TaNb2CN2(010) slab in Imm2, slab thickness = 6.6 Å by DFT-r2SCAN -> theoretical VBM–CBM gap 0.00 eV
SnSiO4(100) slab in P-421m, slab thickness = 9.1 Å by HSE06@PBE -> theoretical VBM–CBM gap 3.59 eV
matlockite-type bismuth oxide bromide, nanosheet, number of layers: 1 by optB86b-vdW -> theoretical VBM–CBM gap 2.45 eV; vs experimental value: bulk BiOBr (P4/nmm): band gap = 2.75 eV
BaSrHfTiO6 in Pmmm by revPBE -> theoretical VBM–CBM gap 2.37 eV
selenium monosulfide in C2 by PBE0@PBE -> theoretical VBM–CBM gap 2.42 eV
La3Sc in Imm2, (100) surface, 9.0 Å film by DFT-PBEsol -> theoretical VBM–CBM gap 0.00 eV
marcasite FeTe2 in Pnnm, (001) surface, 9.7 Å film by DFT-PBEsol (remark: doubtful) -> theoretical VBM–CBM gap 0.00 eV; vs experimental value: bulk FeTe2 (Pnnm): band gap = 0.92 eV (thermal gap)
HfZrGe2O8 in Pm by mBJ -> theoretical VBM–CBM gap 5.81 eV
orthorhombic molybdenum nickel boride(010) slab, slab thickness = 9.0 Å by DFT-PBEsol -> theoretical VBM–CBM gap 0.00 eV; vs experimental value: bulk Mo2NiB2 (Immm): band gap = 0 eV (metallic, no gap)
AlCu(11-20) slab in P-6m2, slab thickness = 8.3 Å by DFT-PBE -> theoretical VBM–CBM gap 0.00 eV; vs experimental value: bulk AlCu (body-centered orthorhombic): band gap = 0 eV (metallic, no gap)
chalcopyrite silver aluminium selenide(110) slab, slab thickness = 10.7 Å by DFT-HSE06 -> theoretical VBM–CBM gap 2.59 eV; vs experimental value: bulk AgAlSe2 (I-42d): band gap = 2.55 eV
orthorhombic germanium monosulfide in Pnma, nanosheet, number of layers: 1 by r2SCAN+rVV10 -> theoretical VBM–CBM gap 1.98 eV; vs experimental value: GeS (Pnma): band gap = 1.6 eV (nanostructure, 60 layers, absorption edge)
SnPtS2Se2 in C2/m, nanosheet, 2-layer stack by DFT (LDA) -> theoretical VBM–CBM gap 0.41 eV
Al2AsSb in Cm by DFT-PBEsol -> theoretical VBM–CBM gap 0.32 eV
Mo2SeS3 in Cm, nanosheet, number of layers: 1 by GLLB-SC -> theoretical VBM–CBM gap 2.34 eV; vs experimental value: Mo2SeS3 (alloy, P63/mmc): optical gap = 1.79 eV (1 layer, photoluminescence)
Pb3Sn2S2Se3(11-20) slab in R-3m, slab thickness = 8.6 Å by HSEsol -> theoretical VBM–CBM gap 1.55 eV
Ga2YInAl2N6 in Cm by DFT-PBEsol -> theoretical VBM–CBM gap 1.55 eV
chalcopyrite MgSiP2 in I-42d by PBE0@PBE -> theoretical VBM–CBM gap 2.62 eV; vs experimental value: band gap = 2.34 eV (chalcopyrite, UV-vis-NIR transmittance)
Sn4Si4C5Ge3 in Pm by r2SCAN+SOC -> theoretical VBM–CBM gap 0.00 eV
As2Sb2SeTe5 in Pm by DFT-HSE06 (remark: doubtful: the step to a band edge, which was taken from another method's bands, may not hold here) -> theoretical VBM–CBM gap 0.39 eV
rock-salt LaS in Fm-3m by revTPSS -> theoretical VBM–CBM gap 0.00 eV; vs experimental value: band gap = 0 eV (a metal, no gap)
Li4BaP2 in I41/amd by vdW-DF-cx -> theoretical VBM–CBM gap 1.17 eV
RbNa in Pm-3m by rSCAN -> theoretical VBM–CBM gap 0.00 eV
BiSbTe3 in R3m, nanosheet, number of layers: 1 by DFT-HSE06 -> theoretical VBM–CBM gap 1.22 eV